{"formula": "Sr2Ni4Ga3Sn", "sg": "C222", "case": "substitutional mercury impurity at the gallium site (Hg_{Ga}) (4-fold site), 1 in 9", "xc": "DFT-PBEsol", "a-axis length [Å]": 6.071, "unit-cell parameter b [Å]": 6.105, "lattice parameter c [Å]": 9.793, "mean dopant–neighbour distance over the 4 closest atoms [Å]": 2.679, "ΔV/V (per-atom volumes) [%]": 1.175}
{"formula": "TaMn3", "sg": "P3m1", "case": "substitutional molybdenum impurity at the tantalum site (Mo_{Ta}) (next to 13 Mn and 3 Ta), 1 in 9", "xc": "DFT-PBEsol", "remark": "not the ground state; doubtful", "a-axis length [Å]": 4.687, "lattice parameter c [Å]": 7.718, "mean dopant–neighbour distance over the 16 closest atoms [Å]": 2.778, "ΔV/V (per-atom volumes) [%]": -0.495}
{"formula": "uranium boron carbide(100)", "sg": "Cmcm", "case": "9.0 Å film", "xc": "DFT-PBEsol", "mean density of states in a window of roughly ±0.2 eV centred on E_F [states/eV per atom]": 1.261}
{"formula": "RuAl2", "sg": "I4/mmm", "case": "substitutional platinum impurity at the aluminum site (Pt_{Al}), 1 in 18", "xc": "SCAN+rVV10", "remark": "doubtful", "ΔE_sub [eV]": 0.04}
{"formula": "NdScGe(100)", "sg": "I4/mmm", "case": "6.4 Å film", "xc": "DFT-PBEsol", "average distance from each atom to its closest neighbor [Å]": 2.892, "extent of the slab's atomic coordinates along the surface normal [Å]": 4.931, "minimum interatomic distance [Å]": 2.733}
{"formula": "CaMgZn2Al(100)", "sg": "I-4m2", "case": "6.3 Å film", "xc": "DFT (LDA)", "mean density of states in a window of roughly ±0.2 eV centred on E_F [states/eV per atom]": 0.610}
{"formula": "FeIr2", "sg": "P-3m1", "xc": "DFT-r2SCAN", "mean density of states in a window of roughly ±0.4 eV centred on E_F [states/eV per atom]": 0.925, "spin polarization near the Fermi level [%]": -5.25, "maximum atom-resolved spin moment [μ_B]": 3.051}
{"formula": "barium silicide", "case": "(010) thin film, about 8 Å thick, with Ca for the outermost Ba", "xc": "DFT-HSE06", "mean density of states in a window of roughly ±0.2 eV centred on E_F [states/eV per atom]": 0.270}
{"formula": "Ca2Rh(111)", "sg": "Fm-3m", "case": "11.8 Å film", "xc": "MS0", "work function Φ [eV]": 2.59}
{"formula": "Sr2Sb2Te", "case": "(101) thin film, about 12 Å thick (on the ordered crystal's own axes), with Bi for the outermost Sb", "xc": "DFT-r2SCAN", "ionization potential [eV]": 2.64}
{"formula": "Y5Pd4In", "sg": "P4/mmm", "case": "(101) surface, 6.9 Å film", "xc": "DFT-HSE06", "mean density of states in a window of roughly ±0.2 eV centred on E_F [states/eV per atom]": 0.522}
{"formula": "Co4PdPt2Mn2", "sg": "C2/m", "xc": "DFT-r2SCAN", "remark": "doubtful: it includes the strain energy of another functional's geometry", "formation energy [eV/atom]": -0.14}
{"formula": "Hf6Fe2CoN6", "sg": "Fmmm", "xc": "DFT-r2SCAN", "average distance from Fe to its 2 nearest neighbors [Å]": 1.952}
{"formula": "SrTcO3", "sg": "C2/m", "case": "Bi substituting for Tc, 1 in 6", "xc": "DFT-PBEsol", "remark": "doubtful: two programs disagree under PBEsol", "total spin moment per cell [μ_B]": 2, "maximum atom-resolved spin moment [μ_B]": 0.881}
{"formula": "Mg2Zn5O7", "sg": "Imm2", "case": "substitutional aluminum impurity at the zinc site (Al_{Zn}) (site 1 of 3), 1 in 10", "xc": "DFT-HSE06", "remark": "doubtful: it includes the strain energy of another functional's geometry", "ΔE_sub [eV]": -2.39}
{"formula": "Ir2Rh", "sg": "Immm", "xc": "DFT-r2SCAN", "mean density of states in a window of roughly ±0.2 eV centred on E_F [states/eV per atom]": 0.936, "⟨v_F⟩ [10⁵ m/s]": 5.721}
{"formula": "Pt4B(0001)", "sg": "R-3m", "case": "21.0 Å film", "xc": "DFT-HSE06", "remark": "doubtful: it includes the strain energy of another functional's geometry", "γ_surf [J/m²]": 1.41}
{"formula": "LaAg4Sn", "sg": "F-43m", "case": "neutral tin-on-silver antisite defect (Sn_{Ag}), 24-atom cell", "xc": "OFR2", "mean density of states in a window of roughly ±0.4 eV centred on E_F [states/eV per atom]": 0.493}
{"formula": "YCuMoWO8", "sg": "P1", "xc": "DFT-PBEsol", "V/N [A^3/atom]": 12.6}
{"formula": "trivanadium tetrasulfide", "sg": "C2/m", "xc": "MACE-MPA-0 (machine-learned potential)", "V/N [A^3/atom]": 15.3, "lab value": "volume 15.62 Å³/atom (diffraction)"}
{"formula": "Hf2TiCN2", "sg": "P-3m1", "case": "neutral nitrogen-on-carbon antisite defect (N_{C}), 24-atom cell, from the pure elements", "xc": "DFT-r2SCAN", "defect formation enthalpy ΔH_f [eV]": -1.73}
{"formula": "Sr4PbS5(110)", "sg": "I4/m", "case": "13.3 Å film", "xc": "DFT-HSE06", "CBM depth below vacuum [eV]": 1.16}
{"formula": "Pd2Bi(10-10)", "sg": "P-62m", "case": "6.7 Å film", "xc": "DFT-HSE06", "calculated bandgap [eV]": 0.00, "lab value": "bulk Pd2Bi (phase not stated): band gap 0 eV (a metal, no gap)"}
{"formula": "Pt5Zn2Al(100)", "sg": "Pbam", "case": "10.8 Å film", "xc": "DFT-PBEsol", "mean density of states in a window of roughly ±0.2 eV centred on E_F [states/eV per atom]": 0.510}